Simulation summary

When Ge substituting for Si in SiCO4 (space group C2221) (1 in 4) is calculated with GGA-PBEsol, the a is 6.277 Å, the lattice constant b is 6.284 Å, the unit-cell edge length c is 6.282 Å and the volumetric strain based on volume per atom is 1.234 %.

We ran GGA-PBEsol on a substitutional fluorine impurity at the oxygen site (F_O) (next to 5 La and 1 Si) in La₃Si₂N₃O₄ (space group Immm) (doped with 25% fluorine) and found that its theoretical largest gap near E_F is 0.678 eV and its theoretical energy separation between the highest filled and lowest empty states is 0.000 eV.

When a (1 1 0)-oriented surface of CoAl₃ intermetallic (space group P4/mmm) (7.8-Å-thick slab) is calculated with GGA-PBE, the ⟨d_NN⟩ is 2.521 Å, the distance between the top and bottom atomic planes of the slab is 6.076 Å and the shortest interatomic distance is 2.402 Å.

We ran GGA-PBEsol on a neutral hafnium vacancy (V_Hf) (site 1 of 3) in hafnium niobium sulfide Hf₃NbS₈ (space group P2/m) (calculated in a cell of 24 atoms) and found that its N(E) within ~0.4 eV of E_F is 0.549 states/eV per atom.

When CdGeFe4O8 (space group F-43m) is calculated with GGA-PBE, the net spin moment is 1.29 Bohr magnetons per atom.

When the hafnium tungsten oxide HfWO₄ (space group Pc) is calculated with GGA-PBEsol (remark: doubtful: it includes the strain energy of another functional's geometry), the ΔH_mix relative to HfO₂ (P21/c) and WO₂ (P21/c) is 67.02 meV/atom.

When C54-TiSi₂ (0 0 1) (8.6-Å-thick slab) is calculated with revPBE, the N(E) within ~0.2 eV of E_F is 0.804 states/eV per atom.

We ran SevenNet-l3i5 (machine-learned potential) on Cu (1 1 0) (6.2-Å-thick slab) and found that its surface energy per unit area is 1.59 J m-2. In experiments on Cu (Fm-3m), the mean surface energy is 1.72 J/m² (at melting point).

When the (001) surface of TiTa2Si6 (space group C222) (19.7 Å film) is calculated with GGA-PBEsol, the ⟨d_NN⟩ is 2.562 Å, the distance between the top and bottom atomic planes of the slab is 17.58 Å and the shortest interatomic distance is 2.538 Å.

We ran SevenNet-l3i5 (machine-learned potential) on neutral interstitial boron (Bᵢ) in titanium platinum silicide Ti₃PtSi₄ (space group Pm) (32-atom host supercell, chemical potentials taken from the elemental phases) and found that its energy of formation is 1.19 eV.

When PbSiGe₂ (space group I-42d) is calculated with PET-OMAD-S (machine-learned potential), the cell volume per atom is 25.8 Å3/atom.

When CoAgAl intermetallic (space group P3m1) is calculated with GGA-PBEsol, the net spin moment is 0.37 Bohr magnetons per atom.

We ran GGA-PBE on B1 PbS (1 1 0) (10.4-Å-thick slab) (remark: doubtful: it includes the strain energy of another functional's geometry) and found that its surface energy per unit area is 0.52 J m-2.

We ran GGA-PBE on a neutral scandium vacancy (V_Sc) in scandium aluminum nitride Sc₂AlN₃ (space group Immm) (calculated in a cell of 30 atoms) and found that its avg. 1NN radial relaxation around the defect (+ outward, − inward) is 0.117 Å and its maximum displacement of a host atom from its unrelaxed position is 0.177 Å.

When a neutral nitrogen vacancy (V_N) (next to 2 In, 3 Sc and 1 Y) in yttrium scandium indium nitride YSc₂InN₄ (space group I-4m2) (in-plane strain: -0.75% biaxial, plane: (001), cell size: 40 atoms, μ_i = μ_i(pure element)) is calculated with GGA-PBEsol, the energy of formation is 2.08 eV.

We ran PBE+D3(BJ) on a nanosheet of cadmium chloride CdCl₂ (space group R-3m) (4 layers thick) and found that its VBM depth below vacuum is 7.94 eV.

We ran GGA-PBE on neutral interstitial oxygen (Oᵢ) in manganese sulfide MnS (space group R-3m) (calculated in a cell of 28 atoms) (remark: doubtful: the moment doesn't fit the electron count, so bands are partly filled on this k-mesh) and found that its total spin magnetic moment of the cell is 1.575 μ_B and its max. atomic spin moment m_s is 4.368 μ_B.

When a (1 1 0)-oriented surface of cesium palladium fluoride Cs₂PdF₆ (space group Fm-3m) (6.3-Å-thick slab) is calculated with GGA-PBE, the E_vac − E_CBM is 4.69 eV.

When a (11-20)-oriented surface of titanium tantalum carbide TiTaC (space group P3m1) (9.2-Å-thick slab) is calculated with optB88-vdW (remark: doubtful: it includes the strain energy of another functional's geometry), the surface energy per unit area is 3.17 J m-2.

We ran HSEsol on a (0 1 0)-oriented surface of titanium chromium nitride Ti₂CrN₃ (space group Immm) (8.3-Å-thick slab) (remark: doubtful: this k-mesh is coarse for a metal) and found that its WF is 3.23 eV.

We ran GGA-PBEsol on a (1 0 0)-oriented surface of thorium germanide ThGe₂ (space group Cmmm) (6.0-Å-thick slab) and found that its WF is 3.95 eV.

We ran GGA-PBEsol on beta-Ag₂Se (0 0 1) (15.4-Å-thick slab) and found that its WF is 5.17 eV.

When the tungsten titanium oxide WTiO₄ (space group Cmmm) is calculated with r²SCAN, the N(E) within ~0.2 eV of E_F is 0.590 states/eV per atom.

When GeSeS (space group Cc) is calculated with optB88-vdW (remark: doubtful: it includes the strain energy of another functional's geometry), the E_f is -0.29 eV per atom.

When a substitutional sulfur impurity at the chlorine site (S_Cl) in lithium chloride LiCl (space group Immm) (1-in-27 doping, with +1.5% equibiaxial strain parallel to (110)) is calculated with HSE, the theoretical largest gap near E_F is 4.872 eV, the theoretical energy separation between the highest filled and lowest empty states is 1.840 eV, the total spin magnetic moment of the cell is 1 μ_B and the max. atomic spin moment m_s is 0.491 μ_B. In the lab, undoped LiCl (Fm-3m) shows a band gap of 9.4 eV.

We ran GGA-PBE on TaAlMgSrO₆ (space group F-43m) (remark: doubtful: the cell and its end members may not have kept one structure) and found that its ΔH_mix relative to Sr₂AlTaO₆ (Fm-3m) and Mg₂AlTaO₆ (Fm-3m) is 9.850 meV/atom.

We ran GGA-PBEsol on a (110)-oriented film of Rh (thickness of about 8 Å, with substitution of the outermost Rh by Ni) and found that its ⟨d_NN⟩ is 2.479 Å, its distance between the outermost atomic planes is 6.208 Å and its minimum distance d_min from a substitution site to any atom in the rest of the slab is 2.446 Å.

When ordered Al₀.₅In₀.₅CuO₂ (11-20) (space group P-3m1) (7.8-Å-thick slab) is calculated with HSE, the theoretical electronic band gap is 1.48 eV.

We ran GGA-PBE on wurtzite MgTe (11-20) (9.2-Å-thick slab) and found that its surface energy per unit area is 0.28 J m-2.

When a neutral Cd vacancy (site 1 of 3) in Cd3HgS3Se (space group P3m1) (32-atom cell) is calculated with r²SCAN, the avg. 1NN radial relaxation around the defect (+ outward, − inward) is -0.045 Å and the maximum displacement of a host atom from its unrelaxed position is 0.221 Å.

When Cd₂AsI (space group P3m1) is calculated with DFT-LDA, the cell volume per atom is 32.0 Å3/atom.

When neutral interstitial fluorine (Fᵢ) in gallium nitride GaN (supercell size: 36 atoms, chemical potential limit: Ga-rich) is calculated with GGA-PBEsol, the energy of formation is 1.21 eV.